First-principles data

compound; space group; case; method; remark; result; measured
NaCl-type ytterbium monosulfide; -; -; DFT-PBE; without LO-TO splitting; highest Γ-point phonon frequency 187 1/cm; zone-centre TO phonon = 199 cm⁻¹ (IR)
LuSnPBr; R3m, #160; [0001] axis strained uniaxially by -0.75%; DFT (LDA); -; "mean density of states in a window of roughly ±0.2 eV centred on EF 0.629 states/eV per atom; mean Fermi velocity ⟨vF⟩ 2.412 10⁵ m/s"; -
PdNi3; R-3m, #166; -; EAM (force field); without LO-TO splitting; highest Γ-point phonon frequency 294 1/cm; -
Sr2Ni2GeO7; P2_1, #4; -; PBE+U; -; net magnetic moment μ 0.00 Bohr magnetons per atom; -
diamond (carbon); -; +0.5% (111) biaxial strain; DFT-PBE; -; mean atomic volume 5.7 Å³/atom; unstrained C (Fd-3m): volume = 5.67 Å³/atom (diffraction)
Ti2NbVO8; Immm, #71; -; PET-OMat-S (machine-learned potential); -; "Hill shear modulus 89.02 GPa; polycrystalline Young's modulus (Hill) 232.4 GPa"; -
MnP-type nickel monosilicide; -; +1.2% (001) biaxial strain; rSCAN; -; mean density of states in a window of roughly ±0.2 eV centred on EF 0.233 states/eV per atom; -
PbZnO2; P4mm, #99; -; rev-vdW-DF2; -; computed lowest direct bandgap 1.809 eV; -